First-principles data

Ni2LiP2 [#139], neutral nickel vacancy, 25-atom cell, from the pure elements | r2SCAN+rVV10 | defect formation energy 1.3 eV
NbTe5 [#63], substitutional hafnium impurity at the niobium site, 1 in 6 | HSE06+D3(BJ) (remark: doubtful: the cells may differ in a second way, such as a distortion that only some of them made, so their differences needn't come from the stated change) | density of states within about 0.4 eV of the Fermi level 0.269 states/eV per atom
Al3In4As4Sb3 [#8], substitutional silicon impurity at the aluminum site (next to 3 As and 1 Sb), 1 in 9 | r2SCAN | lattice constant a 7.514 Å | lattice constant b 4.339 Å | lattice constant c 24.89 Å | change in volume per atom 0.068 %
Cu22Zn2Zr3Mg9 [#8], close pair | PET-MAD-S 1.6 (machine-learned potential) | interaction energy of the pair (negative for attraction) 0.195 eV
In3Te4 [#166], substitutional aluminum impurity at the indium site (site 1 of 2), 1 in 12 | r2SCAN+D3(BJ) | lattice constant a 4.268 Å | lattice constant c 40.74 Å | mean distance from the doped site to its 6 nearest neighbours 2.877 Å | change in volume per atom -1.050 %
Sn2CsBr5 [#69] | r2SCAN-L | calculated widest gap near the Fermi level 2.560 eV | calculated gap between filled and empty levels 2.560 eV; vs experiment: Sn2CsBr5 (I4/mcm): optical gap = 3.3 eV (powder, diffuse reflectance)
Ir3HfSc2 [#123], (110) face, 4.4 Å film | vdW-DF-cx (remark: doubtful) | density of states within about 0.2 eV of the Fermi level 0.611 states/eV per atom
RhZrAs [#62] | OFR2 (remark: doubtful) | density of states within about 0.4 eV of the Fermi level 0.295 states/eV per atom
Ga2Co4Mn2C [#139], (101) face, 4.2 Å film | HSE06 | density of states within about 0.2 eV of the Fermi level 0.260 states/eV per atom | spin polarisation near the Fermi level 14.59 % | largest spin moment on one atom 3.563 μB
ThPtAl [P31m], neutral Pt vacancy (9-fold site), 54-atom cell, from the pure elements | r2SCAN+SOC (remark: doubtful: it includes the strain energy of another functional's geometry) | defect formation energy 3.6 eV
InSb5Te9 [#156], neutral tellurium vacancy (site 3 of 9), 45-atom cell | HSE06 | calculated widest gap near the Fermi level 0.428 eV | calculated gap between filled and empty levels 0.428 eV
Sc5In3N8 [Fmm2], neutral N interstitial, 48-atom cell | r2SCAN+D3(BJ)-ATM | net spin moment of the cell 1 μB | largest spin moment on one atom 0.209 μB
CoCaTeO5 [#15] | HSE06 | net moment 0.4 μB/atom
MoTi2Sb [#123], substitutional silver impurity at the titanium site, 1 in 16 | PBEsol | density of states within about 0.4 eV of the Fermi level 0.707 states/eV per atom
PdNi2Co3FeMn [#2] | HSE06 | calculated band gap 0.0 eV
beta-Nb2C, (11-20) face, 10.8 Å film | HSE06 | density of states within about 0.2 eV of the Fermi level 0.426 states/eV per atom